DFT results

At the r2SCAN+D3(BJ) level, C4Cl3CoO4Ge in R3 shows an elastic stiffness constant C33 of 23.47 GPa, an elastic stiffness constant C44 of 4.72 GPa and a ν (Hill average) of 0.309.
According to vdW-DF2, monoclinic W2Ru2Cu3Ni in Cm has an average DOS within approximately ±0.4 eV of the Fermi level of 0.750 states/eV per atom.
At the rVV10 level, orthorhombic Ni2S in Cmcm shows an average DOS within approximately ±0.2 eV of the Fermi level of 1.065 states/eV per atom.
According to SevenNet-0 (machine-learned potential), rhombohedral Mg2HfPO6 in R3 has a ΔE_f of -2.54 eV per atom.
At the BLYP level, tetragonal Co2Pt3Ni2 in I4mm shows an average DOS within approximately ±0.2 eV of the Fermi level of 1.147 states/eV per atom, a DOS spin polarization near E_F of -58.13 % and a largest single-site spin moment (m_max) of 1.839 μB.
At the HSE06 level, orthorhombic BeHg3TeS3 in Amm2 shows an a-axis length of 4.162 Å, a b of 8.149 Å, a length of lattice vector c of 11.74 Å, a ρ of 6.963 g cm⁻³ and a mean nearest-neighbor separation of 2.374 Å.
According to HSE06+D3(BJ), ReF6 in R-3 has a largest single-site spin moment (m_max) of 0.534 μB.
At the r²SCAN level, orthorhombic Ni5In2 in Cccm ((001) biaxial strain, ε = +1.5%) shows an a-axis length of 6.372 Å, a b of 11.35 Å, a length of lattice vector c of 5.222 Å, a ρ of 9.201 g cm⁻³, a mean nearest-neighbor separation of 2.490 Å and a min. In–1NN distance of 2.618 Å.
At the TASK level, TaHf2S2Se4 in P3m1 shows an average DOS within approximately ±0.2 eV of the Fermi level of 0.261 states/eV per atom.
At the PBEsol level, tetragonal ZnTaNi2 in P4/mmm (with the lattice vectors of MgTaNi2) shows an average DOS within approximately ±0.2 eV of the Fermi level of 0.930 states/eV per atom and a mean carrier speed at the Fermi energy of 3.058 10⁵ m/s.
At the r²SCAN level, luzonite Cu3AsS4 shows a ΔE_f of -0.30 eV per atom. When Cu3AsS4 (Pmn21) is measured, the formation enthalpy is -172.2 kJ/mol (powder, 298 K, EMF).
At the MACE-MPA-0 (machine-learned potential) level, orthorhombic perovskite MgTiO3 in Pnma shows a mean atomic volume of 10.1 Å³/atom. When MgTiO3 (R-3) is measured, the volume is 10.26 Å³/atom (diffraction).
According to PET-MAD-S 1.6 (machine-learned potential), tetragonal Y2ScInP4 in I-4m2 has a mean atomic volume of 21.6 Å³/atom.
According to PBEsol, trigonal Sc2CuGa3 in P3m1 has a mean atomic volume of 16.8 Å³/atom.
According to r²SCAN, rhombohedral Cd5Hg2S6Se in R3m has a ρ of 5.604 g cm⁻³, a mean nearest-neighbor separation of 2.561 Å, an a-axis length of 4.197 Å, a length of lattice vector c of 71.95 Å and a ⟨d_NN⟩ (Hg site, 4-fold coordination) of 2.596 Å.
At the HSE06 level, monoclinic Ba2PbWO6 in C2/m (with the lattice vectors of Ba2CaWO6) shows a theoretical bandgap energy of 2.39 eV.
According to PBEsol+SOC, rhombohedral CoFe6 in R-3m has a theoretical bandgap energy of 0.00 eV.
According to GLLB-SC, monoclinic HfZrMo4O16 in C2 (remark: doubtful) has a harmonic mean of the directional hole effective masses of 2.219 m_e.
According to rev-vdW-DF2, SiSSe in P2221 has a mean atomic volume of 23.0 Å³/atom.
At the PBEsol level, triclinic Ta2P2SO in P-1 shows an average DOS within approximately ±0.4 eV of the Fermi level of 0.346 states/eV per atom.
At the mBEEF level, monoclinic Fe5Co2 in C2/m (remark: doubtful: it includes the strain energy of another functional's geometry) shows a ΔE_f of -0.14 eV per atom.
According to r²SCAN, hexagonal Mn2Co3Ge in P63/mmc has a theoretical bandgap energy of 0.00 eV.
At the MACE-MPA-0 (machine-learned potential) level, orthorhombic TaV2Cr4Mo in Pmmm shows a minimum optical phonon frequency ω_min at the Γ point (imaginary modes negative) of 120.3 1/cm.
According to r²SCAN, orthorhombic In2ZnN in Cmcm (+1.5% axial strain in the [100] direction) has an a-axis length of 3.403 Å, a b of 16.61 Å, a length of lattice vector c of 4.826 Å, a ρ of 7.525 g cm⁻³, a mean nearest-neighbor separation of 2.436 Å and a min. In–1NN distance of 2.299 Å.
According to PBEsol, tetragonal CuF2 (copper(II) fluoride) in P42/mnm (remark: not the ground state) has a mean atomic volume of 11.2 Å³/atom. Measurements on CuF2 (P21/c) find a volume of 11.57 Å³/atom (diffraction).
At the r²SCAN level, orthorhombic Sc3HfCo4 in Pmmm (spin polarization neglected) (remark: doubtful: it includes the strain energy of another functional's geometry) shows an energy relative to the ferromagnetically initialized state of 171.0 meV per Co atom.
According to MACE-MPA-0 (machine-learned potential), Ti5W in P6/mmm has a minimum optical phonon frequency ω_min at the Γ point (imaginary modes negative) of -62.98 1/cm.
At the PBEsol level, tetragonal Ba2TlSbO6 in P4/mmm (ordered P4/mmm structure with 33% unlike-atom pairs) shows a mean atomic volume of 15.1 Å³/atom.
According to optB88-vdW, monoclinic C6H10Br2N2Pt in P21/c (P = 4 GPa) (remark: doubtful) has a harmonic mean of the directional hole effective masses of 1.996 m_e.
According to PBEsol, hexagonal PuAu5 in P6/mmm has a ΔE_f of -0.26 eV per atom.
According to HSE12, Al2Ga3N3As2 in C2 has a theoretical bandgap energy of 2.27 eV.
According to SevenNet-0 (machine-learned potential), tetragonal HoLa2O4Cl in P4/mmm has a ΔE_f of -3.33 eV per atom.